Q: What does SevenNet-l3i5 (machine-learned potential) give for LiLaSe2 [R-3m, #166]?
A: The lowest optical-branch frequency at the BZ center (negative for an imaginary mode) is 65.08 cm-1.

Task: estimate the r2SCAN+D3(BJ) result for H3BOF4 [P-1, #2] (6 GPa).
Answer: lowest optical-branch frequency at the BZ center (negative for an imaginary mode) 108.6 cm-1

Q: What does PBEsol give for Zn6MgS6Se [R3m, #160]?
A: The lowest optical-branch frequency at the BZ center (negative for an imaginary mode) is 29.10 cm-1.

Task: estimate the r²SCAN result for In2Al2NSb3 [P3m1, #156].
Answer: lowest optical-branch frequency at the BZ center (negative for an imaginary mode) 31.15 cm-1

Task: estimate the r²SCAN result for In3AsSb2 [Imm2, #44].
Answer: lowest optical-branch frequency at the BZ center (negative for an imaginary mode) 43.31 cm-1, average κL at room temperature 12.20 W m⁻¹ K⁻¹ and mean phonon thermal conductivity κph at room temperature, excluding phonon-isotope scattering 12.24 W m⁻¹ K⁻¹

Task: estimate the PBEsol result for In7P2Sb5 [R3m, #160] (remark: metallic, and in good metals electrons carry most of the heat; the lattice part leaves out scattering by electrons, so may be too high).
Answer: lowest optical-branch frequency at the BZ center (negative for an imaginary mode) 20.96 cm-1, average κL at room temperature 7.118 W m⁻¹ K⁻¹, phonon thermal conductivity perpendicular to the c-axis at room temperature 7.599 W m⁻¹ K⁻¹, c-axis lattice thermal conductivity at room temperature 6.156 W m⁻¹ K⁻¹ and mean phonon thermal conductivity κph at room temperature, excluding phonon-isotope scattering 7.146 W m⁻¹ K⁻¹

Q: What does r²SCAN give for RuAgO4 [I-4, #82] (remark: doubtful: it relaxed to a cell whose proportions differ from the given one's by over 8%)?
A: The lowest optical-branch frequency at the BZ center (negative for an imaginary mode) is 66.26 cm-1.

Q: What does r²SCAN give for Y3LuB4 [Cm, #8]?
A: The lowest optical-branch frequency at the BZ center (negative for an imaginary mode) is 111.6 cm-1.

Task: estimate the PBEsol result for Zn6SSeTe4 [P3m1].
Answer: lowest optical-branch frequency at the BZ center (negative for an imaginary mode) 27.01 cm-1, average κL at room temperature 7.182 W m⁻¹ K⁻¹, phonon thermal conductivity perpendicular to the c-axis at room temperature 7.862 W m⁻¹ K⁻¹ and mean phonon thermal conductivity κph at room temperature, excluding phonon-isotope scattering 7.389 W m⁻¹ K⁻¹

Q: What does r²SCAN give for Cs4SeS5 [Cm] (on the lattice of Fr4SeS5)?
A: The lowest optical-branch frequency at the BZ center (negative for an imaginary mode) is 27.43 cm-1, the mean electronic dielectric constant ε∞ is 3.488 and the static refractive index n(0) averaged over directions is 1.868.

Task: estimate the PBEsol result for BiMoN3 [Pmc2_1, #26].
Answer: lowest optical-branch frequency at the BZ center (negative for an imaginary mode) 41.80 cm-1

Q: What does r²SCAN give for CaZn3In [I4mm, #107]?
A: The lowest optical-branch frequency at the BZ center (negative for an imaginary mode) is 53.82 cm-1.

Task: estimate the r²SCAN result for scheelite-type lead molybdate.
Answer: lowest optical-branch frequency at the BZ center (negative for an imaginary mode) 60.33 cm-1, average κL at room temperature 1.307 W m⁻¹ K⁻¹, phonon thermal conductivity perpendicular to the c-axis at room temperature 1.382 W m⁻¹ K⁻¹ and mean phonon thermal conductivity κph at room temperature, excluding phonon-isotope scattering 1.311 W m⁻¹ K⁻¹
Experiment gives it a thermal conductivity of 1.5 W/(m K) (scheelite, single crystal, 298 K) and a thermal conductivity of 1.5 W/(m K) (295 K, quoted from Pinnow et al.).

Task: estimate the r2SCAN+D3(BJ) result for PdPtSn2S8 [P-1, #2] (+2.4% (100) biaxial strain).
Answer: lowest optical-branch frequency at the BZ center (negative for an imaginary mode) 77.17 cm-1

Task: estimate the PET-MAD-S 1.6 (machine-learned potential) result for epsilon-Ag3Sn [Pmmn, #59] (under uniaxial strain of -0.75% in the [010] direction).
Answer: lowest optical-branch frequency at the BZ center (negative for an imaginary mode) 54.71 cm-1

Q: What does r²SCAN give for Ga3AlP2Sb2 [R3m] (on the lattice of Ga3AlAs2Sb2)?
A: The lowest optical-branch frequency at the BZ center (negative for an imaginary mode) is 45.75 cm-1.